Computed values

According to DFT-r2SCAN, Ca2H2BrI (P4mm) (remark: without LO-TO splitting) has a highest-frequency Γ mode without LO–TO splitting of 1009 cm⁻¹. At the DFT-HSE06 level, ordered In0.25Al0.75As0.5Sb0.5 (R3m) (remark: without LO-TO splitting) shows a highest-frequency Γ mode without LO–TO splitting of 368 cm⁻¹. According to DFT-HSE06, AgSrAsO4 (Cmcm) (remark: without LO-TO splitting) has a highest-frequency Γ mode without LO–TO splitting of 856 cm⁻¹. According to DFT-r2SCAN, NiRu2W (I4/mmm) (remark: without LO-TO splitting) has a highest-frequency Γ mode without LO–TO splitting of 216 cm⁻¹. At the DFT-PBEsol level, strontium carbonate (SrCO3) (C2/m) (remark: without LO-TO splitting) shows a highest-frequency Γ mode without LO–TO splitting of 1545 cm⁻¹. In experiments on SrCO3 (Pnma), the highest zone-centre phonon is 1546 cm⁻¹ (298 K, Raman spectroscopy). At the HISS+SOC level, WPt2Cu (P4/mmm) (remark: without LO-TO splitting) shows a highest-frequency Γ mode without LO–TO splitting of 221 cm⁻¹. At the optB88-vdW level, Al2Os2YB (P4/mmm) (remark: without LO-TO splitting) shows a highest-frequency Γ mode without LO–TO splitting of 631 cm⁻¹. At the PET-OMat-S (machine-learned potential) level, Co3Ni (Pm-3m) (keeping the MoCo3 lattice) (remark: without LO-TO splitting) shows a highest-frequency Γ mode without LO–TO splitting of 216 cm⁻¹. According to r2SCAN+D3(BJ), CdNbI4 (C2/m) (remark: without LO-TO splitting) has a highest-frequency Γ mode without LO–TO splitting of 207 cm⁻¹. At the DFT-PBEsol level, Na2AgAsTe4 (I-4) (remark: without LO-TO splitting) shows a highest-frequency Γ mode without LO–TO splitting of 214 cm⁻¹. According to DFT-PBEsol, Nb5Si (Cmmm) (remark: without LO-TO splitting) has a highest-frequency Γ mode without LO–TO splitting of 296 cm⁻¹. At the DFT-PBEsol level, wolframite-type scandium tantalate (+2% strain along the [100] axis, no transverse cell relaxation) (remark: without LO-TO splitting) shows a highest-frequency Γ mode without LO–TO splitting of 796 cm⁻¹. At the DFT-r2SCAN level, zinc aluminum selenide (ZnAl2Se4) (P-42m) (remark: without LO-TO splitting) shows a highest-frequency Γ mode without LO–TO splitting of 408 cm⁻¹. According to DFT-PBEsol, Al5In2Sb4As3 (R3m) (at 3 GPa) (remark: without LO-TO splitting) has a highest-frequency Γ mode without LO–TO splitting of 380 cm⁻¹. At the DFT-r2SCAN level, PbNiCu2O4 (P2/m) (keeping the Cu2NiSnO4 lattice) (remark: without LO-TO splitting) shows a highest-frequency Γ mode without LO–TO splitting of 718 cm⁻¹. At the SevenNet-l3i5 (machine-learned potential) level, NiLaCa2Sr (P4/mmm) (-2.25% (100) biaxial strain) (remark: without LO-TO splitting) shows a highest-frequency Γ mode without LO–TO splitting of 214 cm⁻¹. According to PET-MAD-S 1.6 (machine-learned potential), CdSr2Sb2 (Cmc2_1) (uniaxial strain ∥ [001]: -1%) (remark: without LO-TO splitting) has a highest-frequency Γ mode without LO–TO splitting of 162 cm⁻¹. According to DFT-HSE06, GaNi (Cmcm) (remark: without LO-TO splitting) has a highest-frequency Γ mode without LO–TO splitting of 260 cm⁻¹. At the DFT-PBEsol level, In2SrP2 (R-3m) (remark: without LO-TO splitting) shows a highest-frequency Γ mode without LO–TO splitting of 272 cm⁻¹. At the DFT-r2SCAN level, Sr2CaPbTe4 (P2/m) (+1.5% uniaxial strain along [001], other dimensions held) (remark: without LO-TO splitting) shows a highest-frequency Γ mode without LO–TO splitting of 172 cm⁻¹. At the MACE-MPA-0 (machine-learned potential) level, blue gold (In2Au) (remark: without LO-TO splitting) shows a highest-frequency Γ mode without LO–TO splitting of 108 cm⁻¹. According to DFT-PBEsol, antimony telluride (Sb2Te3) (Fdd2) (remark: doubtful: it relaxed to a cell whose proportions differ from the given one's by over 8%; without LO-TO splitting) has a highest-frequency Γ mode without LO–TO splitting of 160 cm⁻¹. In experiments on Sb2Te3 (R-3m), the highest zone-centre phonon is 166.4 cm⁻¹ (Raman). At the DFT-r2SCAN level, PbGe12Si3 (P3m1) (remark: without LO-TO splitting) shows a highest-frequency Γ mode without LO–TO splitting of 397 cm⁻¹. At the PET-OMat-S (machine-learned potential) level, Hg2GeSiAs4 (I-4) (+2% uniaxial strain along [001]) (remark: without LO-TO splitting) shows a highest-frequency Γ mode without LO–TO splitting of 340 cm⁻¹. At the DFT-r2SCAN level, Ga4SiO4 (I-4) (remark: without LO-TO splitting) shows a highest-frequency Γ mode without LO–TO splitting of 561 cm⁻¹. At the DFT-HSE06 level, WC-type zirconium monosulfide (+1% (10-10) biaxial strain) (remark: without LO-TO splitting) shows a highest-frequency Γ mode without LO–TO splitting of 329 cm⁻¹. At the DFT-r2SCAN level, PdNb2 (P4/nmm) (at 2 GPa) (remark: without LO-TO splitting) shows a highest-frequency Γ mode without LO–TO splitting of 248 cm⁻¹. According to DFT (LDA), aluminum monotelluride (AlTe) (Fm-3m) (uniaxial strain ∥ [001]: -0.75%) (remark: without LO-TO splitting) has a highest-frequency Γ mode without LO–TO splitting of 170 cm⁻¹. At the BEEF-vdW level, rhombohedral molybdenum disulfide (uniaxial strain ∥ [11-20]: +3%) (remark: without LO-TO splitting) shows a highest-frequency Γ mode without LO–TO splitting of 447 cm⁻¹. Experiment gives unstrained MoS2 (P63/mmc) a highest zone-centre phonon of 470 cm⁻¹ (300 K, infrared reflectivity). According to MACE-MPA-0 (machine-learned potential), MgSc2Si2 (P4/mbm) (remark: without LO-TO splitting) has a highest-frequency Γ mode without LO–TO splitting of 403 cm⁻¹. According to DFT-PBEsol, AcRhH6 (R-3m) (-3% biaxial strain in the (0001) plane, other dimensions held) (remark: without LO-TO splitting) has a highest-frequency Γ mode without LO–TO splitting of 1966 cm⁻¹. According to DFT-r2SCAN, YZrZnCd (I4/mmm) (remark: without LO-TO splitting) has a highest-frequency Γ mode without LO–TO splitting of 190 cm⁻¹.